N12 run on Heusler LuNi2Sn, on the lattice of UNi2Sn finished: N(E) within ~0.2 eV of EF = 0.631 states/eV per atom, ⟨vF⟩ = 4.015 10⁵ m/s, highest spin moment of any atom = 0.000 Bohr magnetons
DFT-LDA run on BiSeI (bismuth selenoiodide) (#11), +1% biaxial strain in the (100) plane, other dimensions held finished: average electron effective mass = 0.22 m0
BLYP run on CsKOsO4 (I-4) finished: calculated band gap Eg = 1.18 eV
rSCAN run on NaScAg2Cl6 (#146) (remark: doubtful) finished: hole effective mass mh* harmonically averaged over directions = 4.266 m0
PET-MAD-S 1.6 (machine-learned potential) run on In2Ga2Al3P7 (#160) finished: formation energy per atom = -0.54 eV per atom
DFT (PBEsol) run on Co2Ni2Cu3 (#44), at 8 GPa finished: lattice constant a = 2.428 Å, length of lattice vector b = 3.513 Å, unit-cell parameter c = 17.06 Å, density = 9.719 g cm⁻³, mean NN distance = 2.422 Å, minimum distance from Ni to its nearest neighbors = 2.414 Å
PET-OMAD-S (machine-learned potential) run on Cu6SnWSe8 (#216) finished: vL (polycrystal) = 3.507 km s⁻¹, aggregate shear-wave velocity VS = 1.711 km s⁻¹, Debye temperature derived from elastic moduli = 204.7 K
DFT (PBEsol) run on Pt2Ni3Si4 (#156) finished: N(E) within ~0.2 eV of EF = 0.472 states/eV per atom
r2SCAN meta-GGA run on Sc6ZrTa (#25) finished: formation energy per atom = 0.07 eV per atom
PET-OMat-S (machine-learned potential) run on Rh7Sn (#225) finished: bulk modulus B0 = 221 GPa
r2SCAN+D3(BJ) run on C4H6N2S2Sn (#59) finished: volume = 13.6 Å3/atom [experiment: volume = 13.92 Å³/atom (174 K, diffraction)]
r2SCAN+rVV10 run on C14H26NiO6 (#2) finished: highest spin moment of any atom = 1.688 Bohr magnetons
PET-OMAD-S+D3(BJ) (machine-learned potential) run on InAlSe3 (#36) finished: volume = 24.1 Å3/atom
DFT-LDA run on CsNa2Bi (R-3m) (remark: doubtful: it includes the strain energy of another functional's geometry) finished: formation energy per atom = -0.41 eV per atom
SOGGA run on Zr4ZnC2Bi (P-6m2) finished: R(589 nm) = 48.24 %, real part of the complex refractive index at 589 nm = 2.632, imaginary refractive index (589 nm) = 2.674, real part of the complex refractive index at 193 nm = 1.704, imaginary refractive index (193 nm) = 2.365
HSE06 hybrid DFT run on Sr3Y2Cu2O5Se2 (#139) finished: calculated smallest direct gap = 2.349 eV
SevenNet-0+D3(BJ) (machine-learned potential) run on InAl4N2P3 (#160) finished: formation energy per atom = -0.52 eV per atom
mBEEF run on Ni3Al2 (#127), at 6 GPa finished: N(E) within ~0.2 eV of EF = 0.500 states/eV per atom
r2SCAN meta-GGA run on ordered Hf2.5Ti0.5Rh2 (#123) finished: lattice constant a = 3.282 Å, unit-cell parameter c = 16.27 Å, density = 12.81 g cm⁻³, mean NN distance = 2.811 Å
MACE-MPA-0 (machine-learned potential) run on KIrSe2 (#166) finished: volume = 23.4 Å3/atom
HSE06 hybrid DFT run on HfTaS2Te2 (P3m1) (remark: doubtful: it includes the strain energy of another functional's geometry) finished: formation energy per atom = -1.01 eV per atom
r2SCAN meta-GGA run on CuZrF6 (copper(II) hexafluorozirconate) (#147) finished: volume = 14.1 Å3/atom
PBEsol+SOC run on UFeS3 (#63), +2.4% uniaxial strain along [001] finished: magnetization M = 0.35 μ_B/atom
r2SCAN meta-GGA run on Nb2Co3Sn2 (#160) finished: magnetization M = 0.43 μ_B/atom